We ran DFT (r2SCAN) on Ga2ZnS4 [#111] (remark: without LO-TO splitting) and found that its top zone-centre optical mode is 355 cm⁻¹.
When Ca2SnSe2S [Imm2] (+0.75% biaxial strain in the (001) plane) is calculated with DFT (r2SCAN) (remark: without LO-TO splitting), the top zone-centre optical mode is 212 cm⁻¹.
When ordered GaTe0.5Se0.5 [#99] is calculated with MACE-MPA-0 (machine-learned potential) (remark: without LO-TO splitting), the top zone-centre optical mode is 163 cm⁻¹.
We ran rev-vdW-DF2 on 2H-MoTe2 [P63/mmc] (+0.5% uniaxial strain along [11-20]) (remark: without LO-TO splitting) and found that its top zone-centre optical mode is 283 cm⁻¹. Experimentally, unstrained MoTe2 (P63/mmc) has a highest zone-centre phonon of 290 cm⁻¹ (micro-Raman).
We ran r²SCAN+D3(BJ) on SnCaSi2O7 [#5] (remark: without LO-TO splitting) and found that its top zone-centre optical mode is 1030 cm⁻¹.
When ordered Cd0.5Zn0.5S [#160] (shear strain of +4.5% between the [0001] and [11-20] directions) is calculated with DFT-PBEsol (remark: without LO-TO splitting), the top zone-centre optical mode is 334 cm⁻¹.
We ran PET-MAD-S 1.6 (machine-learned potential) on PtNb [#38] (uniaxial [001] strain of -0.5%) (remark: without LO-TO splitting) and found that its top zone-centre optical mode is 216 cm⁻¹.
We ran DFT (LDA) on TiTe3 [#63] (remark: without LO-TO splitting) and found that its top zone-centre optical mode is 258 cm⁻¹.
We ran DFT-PBEsol on ordered Mg0.75Zn0.25O [#166] (uniaxial [1-100] strain of +1.6%) (remark: without LO-TO splitting) and found that its top zone-centre optical mode is 642 cm⁻¹.
When CuCrNb2 [#225] is calculated with DFT-PBEsol (remark: without LO-TO splitting), the top zone-centre optical mode is 243 cm⁻¹.
When Ag3Pd [#139] is calculated with EAM (force field) (remark: without LO-TO splitting), the top zone-centre optical mode is 186 cm⁻¹.
We ran DFT (LDA) on MgO (shear strain of +1.5% between the [001] and [110] directions) (remark: without LO-TO splitting) and found that its top zone-centre optical mode is 416 cm⁻¹. Measurements on unstrained MgO (rocksalt, Fm-3m) find a highest zone-centre phonon of 401 cm⁻¹ (powder, IR absorption).
We ran r²SCAN+D3(BJ) on HfZrPtS6 [P3m1] (+0.75% biaxial strain in the (0001) plane) (remark: without LO-TO splitting) and found that its top zone-centre optical mode is 355 cm⁻¹.
When BBr3 [#176] (at p = 1 GPa) is calculated with r²SCAN+D3(BJ) (remark: without LO-TO splitting), the top zone-centre optical mode is 796 cm⁻¹.
We ran DFT (r2SCAN) on Rb2H2S [C2/c] (remark: without LO-TO splitting) and found that its top zone-centre optical mode is 4256 cm⁻¹.
We ran DFT-PBEsol on Be2Zn5S5Te2 [R3m] (remark: without LO-TO splitting) and found that its top zone-centre optical mode is 602 cm⁻¹.